DFT results

| crystal | symmetry | case | method | remark | result | measured |
|---|---|---|---|---|---|---|
| hcp Y | - | - | PBEsol | - | lowest optical phonon at the zone centre (negative if imaginary) 89.80 cm⁻¹; resistivity from phonons at 300 K (along c) 32.59 μΩ cm; electron-phonon coupling constant λ 0.669; electrons' mean free path at 300 K 2.167 nm | resistivity 34.6 μΩ cm (hcp, along c, 300 K), electron–phonon coupling constant 0.3 (α) |
| KNaTe | P4/nmm, no. 129 | - | PBEsol | - | formation energy -0.98 eV/atom | - |
| Na3As-type Li3P | - | +2% biaxial strain in the (11-20) plane | PBEsol | - | calculated smallest direct gap 2.021 eV | - |
| Zr3WN4 | Pm-3m, no. 221 | - | PBEsol | - | volume 11.3 Å³/atom | - |
| antiperovskite Sc3InC | - | - | LDA | - | volume 17.7 Å³/atom | - |
| hcp Ru | P6_3/mmc, no. 194 | at 4.5 GPa | GFN1-xTB (tight binding) | without LO-TO splitting | highest zone-center phonon 219 cm-1 | - |
| YB6 | Pm-3m | - | LDA | - | density of states within about 0.2 eV of the Fermi level 0.121 states/eV per atom | - |
| chalcopyrite-type LiPN2 | - | - | PBEsol | - | elastic constant C13 117.0 GPa; elastic constant C33 204.7 GPa; elastic constant C44 154.1 GPa; Poisson's ratio (Hill average) 0.211; longitudinal speed of sound in a polycrystal 9.570 km/s; transverse speed of sound in a polycrystal 5.794 km/s | - |
| WSiC2 | P-4m2 | - | PBEsol | - | volume 11.7 Å³/atom | - |
| Ga2AlN3 | I-4m2, no. 119 | - | LDA | - | volume 10.9 Å³/atom | - |
| TaVC2 | P-3m1, no. 164 | - | r2SCAN | - | elastic Debye temperature 646.0 K | - |
| zinc-blende BN | - | at 20 GPa | PBE | without LO-TO splitting | highest zone-center phonon 1090 cm-1 | BN (zinc blende, F-43m) at ambient pressure: highest zone-centre phonon 1055 cm⁻¹ (UV Raman) |